| Crystal | Symmetry | Case | Theory | Remark | Result | experimental value |
|---|---|---|---|---|---|---|
| HfNbGe2O8 | P-4m2, #115 | - | MACE-MPA-0 (machine-learned potential) | - | lowest optical phonon at the zone centre (negative if imaginary) -93.15 cm⁻¹ | - |
| SnGeSe2 | - | sheet, +1.2% biaxial strain in its plane | rev-vdW-DF2 | - | mean distance to the nearest neighbour 2.618 Å; height between the outermost atoms 8.388 Å; shortest distance from Sn to its first shell of neighbours 2.742 Å | - |
| alpha-SnS | Pnma | - | DFT (LDA) | - | formation energy -0.56 eV per atom | formation enthalpy = -100 kJ/mol (298 K) |
| Ti3GeO8 | C2, #5 | - | DFT-PBEsol | - | density 2.036 g/cm³; mean distance to the nearest neighbour 1.776 Å; lattice constant a 8.249 Å; lattice constant b 8.250 Å; lattice constant c 8.249 Å; β of the conventional cell 90.01 ° | - |
| CsKPb2I6 | P4/mmm, #123 | - | DFT-PBEsol | - | mean electron effective mass 0.15 electron masses | - |
| PbSiCl6 | C2, #5 | [100] axis strained uniaxially by +2.4% | LAK | - | mean electron effective mass 1.59 electron masses | - |
| tetragonal BaTiO3 | - | under biaxial strain of -2.4% in the (110) plane | DFT-PBE | - | strain normal to the (110) plane 1.234 % | - |
| rutile TiO2 | P42/mnm, #136 | [001] axis strained uniaxially by +2% | GFN1-xTB (tight binding) | - | volume 9.3 Å³ per atom | unstrained TiO2 (P42/mnm): volume = 10.40 Å³/atom (diffraction) |
| Mo2RhCoAl4 | R-3m, #166 | pressure: 12 GPa | DFT-PBE | doubtful | net magnetic moment 0.33 μB per atom | - |
| ScAlN2 | P3m1, #156 | - | GW (G0W0 from PBEsol) | - | calculated band gap 4.32 eV | - |
| NiO | P42/mmc | +2% uniaxial strain along [100], other dimensions held | DFT-PBE | - | lowest optical phonon at the zone centre (negative if imaginary) 204.6 cm⁻¹ | - |
| Pb3HgTaP4 | P-43m, #215 | pressure: 8 GPa | DFT-PBEsol | - | density of states within about 0.2 eV of the Fermi level 0.430 states/eV per atom | - |
| Zn5STe4 | R3m, #160 | - | PET-MAD-S 1.6 (machine-learned potential) | - | volume 26.7 Å³ per atom | - |
| NbTi3O8 | Pmm2, #25 | [010]–[100] shear strain: +6.75% | MACE-MPA-0 (machine-learned potential) | - | energy relative to the unstrained cell 6.060 meV/atom; shear stress 1.608 GPa | - |
| normal spinel Mg2SnO4 | - | - | rigid-ion Morse (force field) | - | lowest optical phonon at the zone centre (negative if imaginary) 138.6 cm⁻¹ | - |
| YMnO3 | R-3c, #167 | keeping the LaMnO3 lattice | DFT-PBE | - | net magnetic moment 0.80 μB per atom | YMnO3 (hexagonal, P63cm): saturation moment per atom = 0.04 μB (in a saturating field, average per Mn over oxygen-deficient strained film on Al2O3 with coexisting ferromagnetic and antiferromagnetic regions, SQUID magnetometry) |